DFT results

At the PET-OMat-S (machine-learned potential) level, ZrCuSi2 (#129) (remark: without LO-TO splitting) shows a highest optical phonon frequency at Γ of 350 1/cm.
At the r2SCAN level, Al3PAsSb (#21) (remark: without LO-TO splitting) shows a highest optical phonon frequency at Γ of 411 1/cm.
According to r2SCAN, MgZn5O6 (#164) (at 12 GPa) (remark: without LO-TO splitting) has a highest optical phonon frequency at Γ of 660 1/cm.
At the PBEsol level, FeB (iron monoboride) (#187) (remark: without LO-TO splitting) shows a highest optical phonon frequency at Γ of 649 1/cm.
According to PBEsol, AlSb (F-43m) (at 2 GPa) (remark: without LO-TO splitting) has a highest optical phonon frequency at Γ of 324 1/cm. Experiment gives AlSb (F-43m) at ambient pressure a highest zone-centre phonon of 319 cm⁻¹ (infrared reststrahlen reflectivity).
According to MACE-MPA-0 (machine-learned potential), CdSe (cadmium selenide) (#136) (remark: without LO-TO splitting) has a highest optical phonon frequency at Γ of 178 1/cm.
At the HSE06 level, chalcopyrite zinc tin nitride (at 2.5 GPa) (remark: without LO-TO splitting) shows a highest optical phonon frequency at Γ of 698 1/cm.
At the r2SCAN level, SrRu2S4O2 (#5) (+1% biaxial strain in the (001) plane) (remark: without LO-TO splitting) shows a highest optical phonon frequency at Γ of 539 1/cm.
At the PBEsol level, NiPdAg4 (#47) (on the lattice of PtPdAg4) (remark: without LO-TO splitting) shows a highest optical phonon frequency at Γ of 179 1/cm.
According to PET-OMat-S (machine-learned potential), ZrRuZn (#189) (remark: without LO-TO splitting) has a highest optical phonon frequency at Γ of 218 1/cm.
According to PET-OMAD-S (machine-learned potential), BiGaF6 (R-3) (-0.5% biaxial strain in the (11-20) plane) (remark: without LO-TO splitting) has a highest optical phonon frequency at Γ of 574 1/cm.
At the MACE-MPA-0 (machine-learned potential) level, ZrCuGe2 (#129) (remark: without LO-TO splitting) shows a highest optical phonon frequency at Γ of 232 1/cm.
According to PBEsol, CsNa2RhCl6 (R-3) (at 8 GPa) (remark: without LO-TO splitting) has a highest optical phonon frequency at Γ of 365 1/cm.
At the PBEsol level, Ta2WAl (Fm-3m) (remark: without LO-TO splitting) shows a highest optical phonon frequency at Γ of 307 1/cm.
At the PBEsol level, PdSe2 (palladium diselenide) (#205) (remark: without LO-TO splitting) shows a highest optical phonon frequency at Γ of 196 1/cm. In the lab, PdSe2 (orthorhombic puckered pentagonal layered, Pbca) shows a highest zone-centre phonon of 271.5 cm⁻¹ (300 K, Raman).
According to PBEsol, α-Ga2O3 (R-3c) (remark: without LO-TO splitting) has a highest optical phonon frequency at Γ of 671 1/cm. Measurements on Ga2O3 (corundum, R-3c) find a highest zone-centre phonon of 686.7 cm⁻¹ (film, Raman scattering).
At the PBEsol level, BaZrS3 (Cmmm) (remark: without LO-TO splitting) shows a highest optical phonon frequency at Γ of 387 1/cm.
At the r2SCAN level, CaTi2Ir2 (#139) (at 2.5 GPa) (remark: without LO-TO splitting) shows a highest optical phonon frequency at Γ of 308 1/cm.
At the PET-MAD-S 1.6 (machine-learned potential) level, Zn3SeTe2 (#186) (remark: without LO-TO splitting) shows a highest optical phonon frequency at Γ of 232 1/cm.
At the MACE-MPA-0+D3(BJ) (machine-learned potential) level, GeCu2O4 (#15) (remark: without LO-TO splitting) shows a highest optical phonon frequency at Γ of 662 1/cm.
According to LDA, PdSn (#63) (remark: without LO-TO splitting) has a highest optical phonon frequency at Γ of 188 1/cm.
According to PET-OMAD-S (machine-learned potential), beta-cristobalite silica (#122) (remark: without LO-TO splitting) has a highest optical phonon frequency at Γ of 1092 1/cm. In experiments on SiO2 (P42/mnm), the highest zone-centre phonon is 966.2 cm⁻¹ (Raman).
At the PET-OMAD-S (machine-learned potential) level, wolframite-type gallium niobate (remark: without LO-TO splitting) shows a highest optical phonon frequency at Γ of 795 1/cm.
According to PET-MAD-S 1.6 (machine-learned potential), Ag2GaAlO4 (#164) (remark: without LO-TO splitting) has a highest optical phonon frequency at Γ of 741 1/cm.